First-principles data

r2SCAN meta-GGA predicts that Ir5 Sn7 [I4mm] has a shear modulus G of 68 GPa and a Young's modulus E of 179 GPa.
r2SCAN+rVV10 gives the Li2 S4 Si1 Sn1(312) surface [I-42m] a surface energy σ of 0.51 J m-2.
r2SCAN meta-GGA gives rock-salt thorium monocarbide a shear modulus G of 78 GPa and a Young's modulus E of 198 GPa.
r2SCAN meta-GGA predicts that Be3 O4 Sr1 [P-62c] has a volume per atom of 10.2 A^3/atom. When it is measured, the volume is 10.21 Å³/atom (diffraction).
the RPA on formation and cohesion (on r2SCAN's orbitals) predicts that SrMgF4 [C2/c] has a RPA cohesive energy of 4.94 eV atom⁻¹ and a RPA energy of formation ΔE_f of -3.97 eV atom⁻¹.
r2SCAN meta-GGA gives NbV2P [Cmcm] a density ρ of 6.70 g/cm³, an energy relative to competing phases of -33 meV per atom, a cohesive energy of 5.56 eV atom⁻¹ and a DOS at E_F of 0.50 per eV per atom.
PBEsol+DMFT at 600 K, paramagnetic predicts that perovskite DyVO₃ (remark: 4f moments left out; 4f levels left out) has a max. local √⟨m_z²⟩ (DMFT) of 2.14 μ_B, a maximum persistent local moment μ_loc (one Cartesian component, paramagnetic DMFT) of 1.92 μ_B and a paramagnetic DFT+DMFT gap of 0.99 eV.
r2SCAN meta-GGA gives Hf1 Mn3 [P3m1] an E_f of -0.11 eV atom⁻¹.